Calculated properties

compound  space group  system  functional  remark  result  experiment
monoclinic Sr4ICl7  Pm  -  LDA  -  lowest zone-centre optic mode frequency (negative when imaginary) 49.03 cm-1; mean clamped-ion dielectric constant 3.703; isotropically averaged refractive index n(λ → ∞) 1.924  -
tetragonal BaSrZr2O6  P4/mmm  +3% biaxial strain in the (001) plane, other dimensions held  HSE06@PBE  -  calculated band gap 4.88 eV  -
ZrNiSi4  Amm2  at 4 GPa  PBE  -  a 3.835 Å; lattice parameter b 3.515 Å; c-axis lattice parameter 12.67 Å; calculated density 5.101 g/cm³; average distance from each atom to its closest neighbor 2.509 Å; ⟨d_NN⟩ (Zr site, 10-fold coordination) 2.780 Å  -
rhombohedral GeSe  -  -  PET-OMat-S (machine-learned potential)  without LO-TO splitting  maximum zone-center phonon frequency (no LO-TO splitting) 168 cm-1  GeSe (gamma, hexagonal layered, P63mc): highest zone-centre phonon 269 cm⁻¹ (Raman spectroscopy)
CdZnO2  Cm  -1% biaxial strain in the (001) plane  PET-MAD-S 1.6 (machine-learned potential)  -  energy difference ΔE with respect to the unstrained lattice 0.617 meV/atom; average in-plane stress (tensile positive) -0.716 GPa  -
trigonal Ti2WCu3  P3m1  at 15 GPa  EAM (force field)  -  volume per atom 13.5 Å³/atom  -
rock-salt SrS  Fm-3m  -  HSE06  -  calculated E_g (direct) 3.924 eV  smallest direct gap 4.83 eV (NaCl type, single crystal, 2 K, direct gap at X point)
trigonal Hf3Zr2S10  P-3m1  -  HSE06@PBE  -  calculated E_g (direct) 2.579 eV  -